Computed values

[revTPSS] β-Bi₂Mo₂O₉: V/N = 14.9 Å³ per atom [experiment: volume 14.81 Å³/atom (diffraction)]
[MS2] gahnite (zinc aluminate): unit-cell edge length a = 8.073 angstrom [experiment: a = 8.085 Å (gahnite, spinel, 299 K, X-ray diffraction)]